Computed values

ZnPt₂Li in Fm3̄m, #225
functional: GGA-PBEsol
resistivity of a square wire of width 8 nm at 300 K, including spin-orbit coupling: 21.9 μΩ-cm

AsTeI in P3m1
functional: HSE06
calculated minimum direct band gap: 1.46 eV

LiAlF4 in C2/m
functional: r²SCAN
ion-clamped dielectric constant: 1.58
lowest Γ-point optical vibrational wavenumber: 21 cm⁻¹
ω_max(Γ) with LO–TO splitting: 862 cm⁻¹

InOI in Pmmn
functional: r²SCAN
magnetization M: 0.00 μB/atom

RbGeCl3 in R3m
functional: GW (G₀W₀@r2SCAN)
calculated band gap: 2.98 eV
experimental value: RbGeCl3 (P21/m): optical gap = 3.9 eV (powder, UV-visible absorption edge)

SnRb₃SbH₂ in R3m, #160
functional: r2SCAN with spin-orbit coupling
single-axis share of the spin texture at the conduction band minimum in r²SCAN: 50 %
CB-edge spin splitting Δc from r2SCAN: 0.000 meV
valence-band-edge spin splitting calculated with r²SCAN: 0.000 meV
r2SCAN Rashba coefficient αR at the CBM: 0.16 eV Å
Rashba spin-orbit coupling strength at the top of the valence band in r2SCAN: 0.00 eV Å

KScO2 in R-3m
functional: r2SCAN+rVV10 with independent particles and HSE06's gap, at long wavelengths
Δn(ω→0) in the IPA: 0.081
independent-particle refractive index in the long-wavelength limit: 1.86

Rh₂ThSi₂ in I4/mmm, #139
functional: r²SCAN
mass per unit volume: 9.62 g/cm3
ΔE vs. competing phases: -62 meV per atom
cohesive energy: 6.37 eV per atom
N(EF): 0.54 per eV per atom

antiperovskite PbNd₃N in Pm3̄m, #221
functional: r2SCAN+rVV10
mass per unit volume: 8.65 g/cm3
ΔE vs. competing phases: -23 meV per atom
N(EF): 0.59 per eV per atom

ZnC₅ in P3̄m1, #164
functional: r2SCAN+rVV10
magnetization M: 0.00 μB/atom

rock-salt MnN
functional: r²SCAN
mass per unit volume: 6.23 g/cm3
ΔE vs. competing phases: -97 meV per atom
cohesive energy: 4.60 eV per atom
N(EF): 0.30 per eV per atom

ZnW₂Ti₃ in P3̄m1, #164
functional: r²SCAN
volume per atom: 15.6 Å³ per atom

Zr2Nb3Se in P4/nmm, pair: Nb Zr
functional: a learned potential, in random cells that it relaxed and DFT didn't
ordering energy ΔE_ord from a machine-learned interatomic potential, in cells optimised with that potential and not with DFT: 122 meV per atom

LuZrSb in P4/nmm
functional: r2SCAN+rVV10
mass per unit volume: 8.90 g/cm3
ΔE vs. competing phases: -49 meV per atom
cohesive energy: 5.33 eV per atom
N(EF): 0.82 per eV per atom

Rh₄LaH₆ in P6̄m2, #187
functional: r²SCAN
volume per atom: 10.0 Å³ per atom

ullmannite-type IrSbSe
functional: r²SCAN
mass per unit volume: 10.80 g/cm3
ΔE vs. competing phases: -120 meV per atom
cohesive energy: 4.61 eV per atom
experimental value: density = 11.04 g/cm³ (pyrite type, 298 K, ordered, X-ray density)

InK₃P₂ in Ibam, #72, temperature: 300
functional: Boltzmann equation in r2SCAN+rVV10
average lattice thermal conductivity at 300 K from the Boltzmann transport equation with r2SCAN: 1.14 W m⁻¹ K⁻¹

NiTiP₈ in P3̄1c, #163
functional: GGA-PBEsol
magnetization M: 0.00 μB/atom

Nb₄TaHf in Pm, #6
functional: r²SCAN
volume per atom: 18.6 Å³ per atom

ZnLiI₅ in Cm, #8
functional: r2SCAN, of the electrons alone
optical index n: 1.971

SrRa₂F₆ in Immm, #71
functional: HSE06
magnetization M: 0.00 μB/atom

wurtzite InN in P63mc
functional: HSE06
formation energy per atom: 0.07 eV per atom
experimental value: formation enthalpy = -4.1 kcal/mol (298.15 K)

FeNi₃O₄ in Fmmm, #69
functional: r2SCAN+U
calculated minimum direct band gap: 1.95 eV

AlHgF₄ in C2/m, #12
functional: HSE06
volume per atom: 16.3 Å³ per atom